formula, symmetry, system, method, largest spin moment on one atom [μB], measured
murdochite-type Mg6MnO8, -, under uniaxial strain of +0.5% in the [001] direction, PBE0-1/3, 3.044, -
HfZrMoTiO8, "P222, orthorhombic", under uniaxial strain of +0.8% in the [010] direction, sX-LDA, 1.777, -
O'3-NaNiO2, -, "biaxial ε_∥ = -1.5%, (001) plane", LDA+U, 1.006, "unstrained NaNiO2 (monoclinic Jahn-Teller distorted layered structure, C2/m): ordered moment = 1 μB (powder, for Ni, neutron diffraction)"
Tl2FeSe2, "Ibam, orthorhombic", lattice parameters set to K2FeSe2 values, r2SCAN+rVV10, 3.407, -